Task: estimate the LDA result for the 1T-PdSe₂(112̄0) surface (9.4 Å thick layer).
Answer: work function 5.18 eV
When PdSe2 (puckered pentagonal layered, Pbca) is measured, the work function is 4.88 eV (film, 20 layers, Kelvin probe force microscopy).